Task: estimate the r²SCAN+rVV10 result for CdCl2-type NiCl₂ in R-3m.
Answer: barrier to sliding 1.08 meV/Å² and barrier to sliding, at the harder gap if there are two 1.08 meV/Å²

Q: What does r2SCAN give for K4ZnAs2 in R-3m?
A: The formation energy is -0.6 eV per atom.

Task: estimate the r²SCAN+rVV10 result for the (101) surface of TlAg2GaTe4 in I-4.
Answer: surface energy 0.4 J/m²

Q: What does r2SCAN give for the rhombohedral La₂Sr₂O₅ (0001) surface in R-3m?
A: The adsorption energy of H2O is -0.54 eV.

Task: estimate the r²SCANh result for TlCa12Bi7Ge12O48 in R-3.
Answer: calculated least direct gap 3.23 eV, calculated band gap with spin-orbit coupling 3.12 eV, density 5.83 g/cm³ and energy above competing phases 34 meV/atom

Task: estimate the r2SCAN result for Mo16Ni31Os in Fmm2.
Answer: formation energy 0.0 eV per atom

Q: What does r2SCAN give for Hf2Ti3C4 in C2/m?
A: The formation energy is -0.9 eV per atom.

Task: estimate the HSE06 result for Ga2O3 in Ia-3.
Answer: calculated band gap 4.3 eV
Experimentally, Ga2O3 (monoclinic beta, C2/m) has a band gap of 4.56 eV (ceramic, UV-vis absorption).